compound & symmetry & case & method & remark & result & measured \\
\hline
P$_2$Se$_6$Sr$_2$ & P2$_1$/c & - & DFT-HSE06 & - & V/N 27.5 Å3/atom & volume = 26.68 Å³/atom (diffraction) \\
RuTaO4 & Cmmm & - & DFT-r2SCAN & the magnetic order is undecided & total magnetic moment per atom 0.17 Bohr magnetons per atom & - \\
Ba$_3$CuKTe$_4$ & R3m & - & DFT-r2SCAN & - & mass density 4.80 g/cm^3; formation energy with respect to competing phases 50 meV atom⁻¹; cohesive energy per atom 3.81 eV atom⁻¹ & - \\
IrO$_6$Sr$_3$ & R$\bar{3}$ & - & r2SCAN+rVV10 & - & mass density 5.81 g/cm^3; formation energy with respect to competing phases 55 meV atom⁻¹; cohesive energy per atom 5.36 eV atom⁻¹ & - \\
B$_3$NPbScYZr & P$\bar{6}$m2 & - & DFT-PBEsol & - & heat of formation -1.04 eV atom⁻¹ & - \\
MgN$_4$SiZnZr & Pc & C on the N site & r2SCAN, against HSE06's band edges & - & E$_C$ − E$_D$ 3.45 eV; acceptor charge transition level referenced to the VBM 1.34 eV; depth of the defect's deepest level from the nearer band edge 1.34 eV; acceptor PL peak energy 2.18 eV; classical capture barrier height in the configuration coordinate diagram 2.02 eV & - \\
Cs$_2$CuLiTe$_2$(010) surface & Pccm & - & DD-RSH-CAM, as a correction to r2SCAN+rVV10 & - & DD-RSH-CAM ionization potential 2.38 eV; depth of the DD-RSH-CAM conduction band minimum below the vacuum level -0.24 eV & - \\
Ca$_4$I$_{12}$LiNaRb$_2$ & C2/m & - & DFT-r2SCAN & with most of the surface rearranged & Wulff area fraction of the main facet family 80 %; equilibrium crystal shape (ECS) elongation 1.04 & - \\
HfO$_4$Ti & P$\bar{1}$ & - & derived from the study of a defect (r2SCAN, against HSE06's band edges), and from the study of self-trapping (r2SCAN, with the carrier's self-interaction removed) & - & energy cost of replacing a hole with a proton -1.76 eV & - \\
AlLiPt$_2$ & I4/mmm & - & r2SCAN+rVV10 & - & mass density 13.33 g/cm^3; formation energy with respect to competing phases -59 meV atom⁻¹; cohesive energy per atom 5.39 eV atom⁻¹; Fermi-level density of states 0.17 per eV per atom & - \\
Nb$_3$Pd$_7$Te$_2$ & P$\bar{4}$m2 & - & DFT-r2SCAN & - & mass density 9.16 g/cm^3; cohesive energy per atom 4.78 eV atom⁻¹; Fermi-level density of states 0.435 per eV per atom & - \\
Li$_4$S$_5$Zn$_3$ & I$\bar{4}$m2 & - & DFT-r2SCAN & - & heat of formation -1.20 eV atom⁻¹ & - \\